compound & space group & case & functional & remark & computed bandgap [eV] & measured \\
\hline
1T-HfS2 & P-3m1 & +1.12% shear strain between [1-100] and [11-20] & HSE06 & - & 1.6 & unstrained HfS2 (CdI2-type layered hexagonal, P-3m1): band gap = 2.01 eV (single crystal, 300 K, optical absorption) \\
InAl3P4 & Amm2 & - & r2SCAN+rVV10 & - & 1.7 & - \\
sphalerite (zinc(II) sulfide) & - & +2% biaxial strain in the (111) plane, other dimensions held & HSE06 & - & 2.7 & unstrained ZnS (zincblende, F-43m): band gap = 3.7 eV (300 K) \\
AuIn4 & Ccce & +2% biaxial strain in the (010) plane & vdW-DF2 & - & 0.0 & - \\
beta-gallium monoselenide & P63/mmc, No. 194 & started as P63/mmc & HSE06 & - & 1.7 & band gap = 2.0 eV \\
rock-salt RbI & Fm-3m & - & GW (G₀W₀@PBE) & - & 5.9 & band gap = 6.3 eV (NaCl structure) \\
orthorhombic nickel monosilicide & Pnma, No. 62 & -0.5% biaxial strain in the (100) plane & LDA & - & 0.0 & unstrained NiSi (Pnma): band gap = 0 eV (a metal, no gap) \\
NbZr3O8 & Pmm2, No. 25 & - & WC & - & 0.0 & - \\
rock-salt LiCl & Fm-3m & at 3 GPa & LDA & - & 6.5 & LiCl (rock salt, Fm-3m) at ambient pressure: band gap = 9.4 eV (mostly low-temperature values) \\
rutile HfO2 & P42/mnm & +1% uniaxial strain along [110] & GLLB-SC & - & 6.9 & unstrained HfO2 (monoclinic, P21/c): band gap = 6.0 eV (approximate) \\
GaAlN2 & Pmn21, No. 31 & - & HSE06@PBE & - & 4.0 & - \\
CuAlI4 & - & atomically thin sheet & PW91 & - & 0.6 & - \\
GaAlNP & R3m, No. 160 & - & PBEsol & - & 0.0 & - \\
HfRu2TiO8 & P4mm & - & WC & - & 0.7 & - \\
Ga2TeSe & Pbcm, No. 57 & - & PBEsol & doubtful: the gap is so narrow that the bands may be crossed or inverted & 0.1 & GaTe0.5Se0.5 (alloy, monoclinic, C2/m): band gap = 1.8 eV (nanostructure, photoluminescence) \\
WSSe & R3m, No. 160 & - & r2SCAN+rVV10 & - & 0.9 & WSSe (R3m): optical gap = 1.84 eV (film, 1 layer, photoluminescence band centre) \\
zirconium oxide & P42/nmc, No. 137 & +2.4% biaxial strain in the (001) plane & HSE06@PBE & - & 5.6 & unstrained ZrO2 (tetragonal, P42/nmc): band gap = 5.8 eV \\
GaAlNAs & P3m1, No. 156 & +4.5% shear strain between [0001] and [1-100] & r2SCAN+D4 & - & 0.0 & - \\
AgAu3Se2 & R-3m, No. 166 & - & PBEsol & - & 0.0 & - \\
VNbO4 & Pmma & no spin & r2SCAN+rVV10 & - & 0.0 & - \\
Al2PAs & P3m1 & +1% biaxial strain in the (0001) plane & LDA & - & 1.3 & - \\
zirconium chloride & P2/c, No. 13 & - & HSE06@PBE & - & 5.2 & - \\
Bi3SbTe6 & - & atomically thin sheet, +2.4% uniaxial strain along a shortest lattice vector & PBE & - & 0.7 & - \\
MoReSe4 & Cm & on the lattice of MoReTe4 & optB88-vdW & doubtful: it relaxed to a cell whose proportions differ from the given one's by over 8% & 0.0 & - \\